First-principles data

RuNi$_{3}$Al$_{4}$ (P4/mmm, tetragonal)
functional: r2SCAN
calculated density: 6.559 g/cm3
avg. NN distance r$_{NN}$: 2.502 Å
unit-cell parameter a: 2.956 Å
c lattice constant: 11.16 Å
average of the 14 shortest interatomic distances from the Ni site: 2.672 Å

TiIrRhCu (Pmmm, orthorhombic)
functional: r2SCAN
unit-cell parameter a: 3.530 Å
cell parameter along the b axis: 3.911 Å
c lattice constant: 3.929 Å
calculated density: 12.45 g/cm3
avg. NN distance r$_{NN}$: 2.634 Å

LaInO$_{3}$ (P6$_{3}$/mmc, hexagonal), pressure: 16 GPa
functional: SevenNet-0 (machine-learned potential)
atomic volume: 14.5 Å³ per atom
measured: LaInO3 (Pnma) at ambient pressure: volume 13.97 Å³/atom (295 K, diffraction)

zinc-blende AlAs (F-43m), +0.75% biaxial strain in the (110) plane
functional: TM
E$_{strain}$: 1.214 meV per atom
mean in-plane stress σ$_{∥}$ (positive = tensile): 1.148 GPa